* Nb2WMoSe8 (space group Imm2): PBE+D3(BJ) volume per atom 20 Å^3/atom
* Au3In (space group No. 221): r2SCAN crystal density 15.90 g/cm³, mean NN distance 2.965 Å, lattice parameter a 4.193 Å, ⟨d⟩ from the Au site to its 12 NNs 2.965 Å
* NaMoO3 (space group No. 167), +1% (0001) biaxial strain: PBEsol near-Fermi-level density of states (DOS, window half-width ≈ 0.2 eV) 0.214 states/eV per atom
* B2 HfRu (space group No. 221): PW91 (remark: without LO-TO splitting) highest Γ-point phonon frequency 160 cm-1
* MgPb (space group No. 194), same cell size and shape as PtPb: PBEsol mean NN distance 2.786 Å, ⟨d⟩ from the Mg site to its 8 NNs 2.811 Å
* zinc-blende mercury(II) telluride, +1.6% uniaxial deformation along [001]: MACE-MPA-0+D3(BJ) (machine-learned potential) volume per atom 36 Å^3/atom [experiment: unstrained HgTe (F-43m): volume 33.85 Å³/atom (diffraction)]
* Li2PtO2 (space group No. 71): PBEsol Debye temperature (elastic) 373.0 K
* Cu2SSe (space group P3m1), -1% biaxial strain in the (0001) plane: PBEsol volume per atom 18 Å^3/atom
* Sr2ZrTiO6 (space group Amm2): PBE E_form -3.2 eV atom⁻¹
* Cu4Cd4AsP3 (space group P-43m): HSEsol calculated E_g 0.0 eV
* HfGe3O8 (space group Cm): r2SCAN (remark: doubtful: it includes the strain energy of another functional's geometry) E_form -2.2 eV atom⁻¹
* w-BN (space group P63mc): TPSS (remark: doubtful: it includes the strain energy of another functional's geometry) total energy with respect to the P63/mmc structure 71.48 meV per atom
* AlGaZnO4 (space group No. 160), -3% uniaxial deformation along [11-20]: PBE volume per atom 11 Å^3/atom
* Pt3Cd3Sn2 (space group Pm): PBEsol volume per atom 19 Å^3/atom
* WMoO6 (space group Fm-3m): PW91 E_form -2.1 eV atom⁻¹
* ordered In0.5Ga0.5P0.5Sb0.5 (space group No. 25): PBEsol+D3(BJ) E_form -0.1 eV atom⁻¹
* WMoN2Cl2 (space group P-6m2), at 5 GPa: PBE calculated E_g 0.0 eV
* Mn2AgAl (space group No. 123), (110)-layered antiferromagnetic order: PBEsol near-Fermi-level density of states (DOS, window half-width ≈ 0.4 eV) 1.091 states/eV per atom, maximum local spin moment 3.053 Bohr magnetons, energy referenced to the solution from a ferromagnetic initial guess 93.35 meV per Mn atom
* Cs2TiPCl (space group No. 187): PET-OMat-S (machine-learned potential) E_form -0.8 eV atom⁻¹
* double perovskite Ba2LuRuO6: r2SCAN (remark: not the ground state) maximum local spin moment 2.064 Bohr magnetons [experiment: ordered moment 2.06 μB (powder, for Ru, neutron diffraction)]
* Pb2Si3C5 (space group No. 5): PBEsol orientationally averaged effective hole mass (harmonic average) 0.591 m_e
* TaSiGe2 (space group No. 160): PET-MAD-S 1.6 (machine-learned potential) (remark: without LO-TO splitting) highest Γ-point phonon frequency 357 cm-1
* Li5SbO5 (space group C2/m): PBEsol (remark: without LO-TO splitting) highest Γ-point phonon frequency 687 cm-1
* CeLaSb2Te2 (space group No. 99): PBE+D3 (remark: doubtful) near-Fermi-level density of states (DOS, window half-width ≈ 0.2 eV) 1.044 states/eV per atom, spin polarization near E_F 73.27 %